DFT results

With r²SCAN, we obtain for cubic platinum dialuminide (PtAl2) (Fm-3m) an a of 5.902 Å. As measured, it has a = 5.91 Å (fluorite, 298 K).

With LDA, we obtain for polar orthorhombic (Pca21) ZrO2 with Lu on 6.25% of the cation sites and Nb on 6.25% of the cation sites (cell and ions relaxed to zero stress, single Zr28Lu2Nb2O64 SQS cell) (remark: not checked against measurements) a lattice constant a of 5.212 Å, a unit-cell parameter b of 5.015 Å and a unit-cell dimension along the c axis of 5.032 Å.

Calculations on (Ca, F) co-doped anatase TiO2 (1 Ca_Ti + 2 F_O in 8 f.u.) (most stable configuration found, cell and ions fully relaxed, P-42m symmetry, ideal anatase axes (a ≤ b)) with PBEsol (remark: not checked against measurements) yield an a of 3.782 Å, a b lattice parameter of 3.782 Å, a length of lattice vector c of 10.305 Å and a formula-unit volume of 36.86 Å³.

With r2SCAN+rVV10, we obtain for Hf0.5Zr0.5O2:Ca (Pca2₁, 3.12% cation-site substitution, 1.56% of O sites vacant for charge balance) ((001) film, +1% epitaxial strain, one Zr16Hf15CaO63 SQS supercell) (remark: not checked against measurements) a lattice constant a of 5.306 Å, a unit-cell parameter b of 5.095 Å and a unit-cell dimension along the c axis of 5.053 Å.

With PBEsol, we obtain for wurtzite-type AlN with magnesium substituted on 37.5% and molybdenum on 12.5% of the cation sites (cell and ions relaxed to zero stress, single Al24Mg18Mo6N48 SQS cell) (remark: not checked against measurements; an electronic state is unsure) a lattice constant a of 3.276 Å and a unit-cell dimension along the c axis of 4.990 Å.

Calculations on calcium and tantalum co-doped GaN, rocksalt phase, at 25% and 12.5% of the cation sites, respectively (cell and ions relaxed to zero stress, single Ga30Ca12Ta6N48 SQS cell) with r2SCAN+rVV10 (remark: not checked against measurements) yield a lattice constant a of 4.521 Å.

Calculations on layered h-AlN (constrained flat) with 25% In on the cation sublattice and the dopants restricted to every other c-plane (σ = 0, Al36In12N48 supercell) with r²SCAN (remark: not checked against measurements) yield a lattice constant a of 3.409 Å and a unit-cell dimension along the c axis of 4.423 Å.

Calculations on tetragonal TaPd (P4/nmm) with PBEsol yield an a of 3.279 Å and a length of lattice vector c of 5.996 Å.

Calculations on D024 TiPd3 with r²SCAN yield an a of 5.507 Å and a length of lattice vector c of 8.991 Å. Experimentally, it has a = 5.489, c = 8.964 Å.

Calculations on wurtzite Al0.75Sc0.25N with O on 6.25% of the anion sites and compensating vacancies on 2.08% of the cation sites ((0001) film at -2% biaxial strain, one quasi-random Al35Sc12N45O3 cell) with PBEsol (remark: not checked against measurements) yield a lattice constant a of 3.163 Å and a unit-cell dimension along the c axis of 5.092 Å.

Calculations on halite-type Al0.67Sc0.33N with gadolinium replacing 4.17% of the host cations (cell and ions relaxed to zero stress, single Al30Sc16Gd2N48 SQS cell) with LDA (remark: not checked against measurements) yield a lattice constant a of 4.225 Å.

Calculations on gallium-doped Al0.83Sc0.17N, hexagonal BN-like polymorph with planarity enforced, 33.3% cation-site doping (cell and ions relaxed to zero stress, single Al24Ga16Sc8N48 SQS cell) with r2SCAN+rVV10 yield a lattice constant a of 3.368 Å and a unit-cell dimension along the c axis of 4.363 Å.

With r²SCAN, we obtain for orthorhombic Fe3Al2Si4 (Cmcm) (a < c < b) an a of 3.624 Å, a b-axis lattice constant of 12.125 Å and a length of lattice vector c of 9.981 Å. When it is measured, a = 3.669, b = 12.385, c = 10.147 Å (293 K, diffraction, on the paper's own axes).

Calculations on polar orthorhombic (Pca21) Hf0.5Zr0.5O2 with La on 12.5% of the cation sites and Nb on 12.5% of the cation sites (stress-free, one quasi-random Hf12Zr12La4Nb4O64 cell) with r2SCAN+rVV10 (remark: not checked against measurements) yield a lattice constant a of 5.306 Å, a unit-cell parameter b of 5.111 Å and a unit-cell dimension along the c axis of 5.133 Å.

Calculations on wurtzite GaN with Zn on 8.33% of the cation sites and Hf on 8.33% of the cation sites (stress-free, one quasi-random Ga40Zn4Hf4N48 cell) with HSE06 (remark: not checked against measurements) yield a lattice constant a of 3.230 Å and a unit-cell dimension along the c axis of 5.196 Å.

Calculations on polar orthorhombic (Pca21) HfO2 with 50% Zr on the cation sites, the dopants filling adjacent cation planes in turn, normal to the b axis (σ = 0, Hf16Zr16O64 supercell) with LDA yield a lattice constant a of 5.197 Å, a unit-cell parameter b of 4.997 Å and a unit-cell dimension along the c axis of 5.014 Å.

Calculations on anatase TiO2 ((100) film at +0.5% biaxial strain, space group Imma, the ideal anatase cell's axes) with PBEsol (remark: not checked against measurements) yield an a of 3.754 Å, a b lattice parameter of 3.789 Å, a length of lattice vector c of 9.600 Å and a formula-unit volume of 34.13 Å³.

With PBEsol, we obtain for Si-alloyed anatase TiO2 with 4 Si on the Ti sublattice per 8 formula units (single quasirandom supercell with P2221 symmetry at zero stress, a ≤ b along the ideal anatase axes) (remark: not checked against measurements) an a of 3.631 Å, a b lattice parameter of 3.631 Å, a length of lattice vector c of 9.102 Å, a formula-unit volume of 30.00 Å³ and a maximum deviation from 90° of the angles between lattice vectors of 0.1 degrees.

With r²SCAN, we obtain for A15 triniobium aluminide (remark: the lattice has imaginary phonons at 295 K in one or more functionals) an a of 5.1843 Å. In experiments on Nb3Al (Pm-3n), a = 5.182 Å (polycrystal, X-ray diffraction).

Calculations on wurtzite GaN with B on 16.7% of the cation sites ((0001) film at -3% biaxial strain, one quasi-random Ga40B8N48 cell) with r²SCAN (remark: not checked against measurements) yield a lattice constant a of 2.984 Å and a unit-cell dimension along the c axis of 5.127 Å.

Calculations on wurtzite-type AlN with strontium substituted on 8.33% and germanium on 8.33% of the cation sites (cell and ions relaxed to zero stress, single Al40Sr4Ge4N48 SQS cell) with LDA (remark: not checked against measurements) yield a lattice constant a of 3.153 Å and a unit-cell dimension along the c axis of 5.065 Å.

With r²SCAN, we obtain for ZrO2 in the polar orthorhombic Pca2_1 phase ((001) layer biaxially strained by -2%) (remark: not checked against measurements) a lattice constant a of 5.180 Å, a unit-cell parameter b of 4.970 Å and a unit-cell dimension along the c axis of 5.164 Å.

Calculations on wurtzite-type AlN with gallium substituted on 16.7% and gadolinium on 16.7% of the cation sites (cell and ions relaxed to zero stress, single Al32Ga8Gd8N48 SQS cell) with LDA (remark: not checked against measurements) yield a lattice constant a of 3.218 Å and a unit-cell dimension along the c axis of 5.098 Å.

Calculations on scandium-doped GaN, hexagonal BN-like polymorph with planarity enforced, 33.3% cation-site doping (wz (0001) in-plane lattice, ε_∥ = -2%, 1 SQS, Ga32Sc16N48) with r²SCAN (remark: not checked against measurements) yield a lattice constant a of 3.238 Å and a unit-cell dimension along the c axis of 5.131 Å.

Calculations on wurtzite-type AlN with gallium substituted on 66.7% of the cation sites (cell and ions relaxed to zero stress, single Ga32Al16N48 SQS cell) with r2SCAN+rVV10 yield a lattice constant a of 3.151 Å and a unit-cell dimension along the c axis of 5.114 Å.

With LDA, we obtain for zinc blende GaN with Ca on 25% of the cation sites and Hf on 25% of the cation sites (stress-free, one quasi-random Ga24Ca12Hf12N48 cell) (remark: not checked against measurements) a lattice constant a of 4.739 Å.

With PBEsol, we obtain for rutile TiO2 with 1 Si for Ti in 16 formula units (stress-free, space group Fmm2, the ideal rutile cell's axes a ≤ b) (remark: not checked against measurements) an a of 4.569 Å, a b lattice parameter of 4.569 Å, a length of lattice vector c of 2.927 Å, a formula-unit volume of 30.56 Å³ and a maximum deviation from 90° of the angles between lattice vectors of 0.1 degrees.

Calculations on AlN:Ca,V (4.17 and 2.08 cat%, respectively), layered hexagonal structure with the layers fixed flat (cell and ions relaxed to zero stress, single Al45Ca2VN48 SQS cell) with r2SCAN+rVV10 (remark: not checked against measurements) yield a lattice constant a of 3.319 Å and a unit-cell dimension along the c axis of 4.175 Å.

With r²SCAN, we obtain for ZrO2:Yb (Pca2₁, 12.5% cation-site substitution, 3.12% of O sites vacant for charge balance) (cell and ions relaxed to zero stress, single Zr28Yb4O62 SQS cell) (remark: not checked against measurements) a lattice constant a of 5.272 Å, a unit-cell parameter b of 5.112 Å and a unit-cell dimension along the c axis of 5.139 Å.

With r²SCAN, we obtain for wurtzite-type AlN with zinc substituted on 8.33% and hafnium on 8.33% of the cation sites ((0001) film, -3% epitaxial strain, one Al40Zn4Hf4N48 SQS supercell) (remark: not checked against measurements) a lattice constant a of 3.071 Å and a unit-cell dimension along the c axis of 5.116 Å.

With LDA, we obtain for B3-type AlN with cation-site occupancies of 4.17% Mg and 4.17% Ti (cell and ions relaxed to zero stress, single Al44Mg2Ti2N48 SQS cell) (remark: not checked against measurements) a lattice constant a of 4.363 Å.

With LDA, we obtain for wurtzite-type AlN with scandium substituted on 33.3% of the cation sites ((0001) film, -3% epitaxial strain, one Al32Sc16N48 SQS supercell) (remark: not checked against measurements) a lattice constant a of 3.148 Å and a unit-cell dimension along the c axis of 5.112 Å.